First-principles data

When AuBa$_2$N (R3m, No. 160) is calculated with HSE06 hybrid DFT, the calculated lowest direct bandgap is 1.415 eV.

When Zn$_2$MgO$_3$ (P3m1, No. 156) (at 15 GPa) is calculated with r2SCAN meta-GGA, the calculated lowest direct bandgap is 1.937 eV. As measured, Zn2MgO3 (alloy, P63mc) has a band gap of 3.99 eV (film, optical transmission).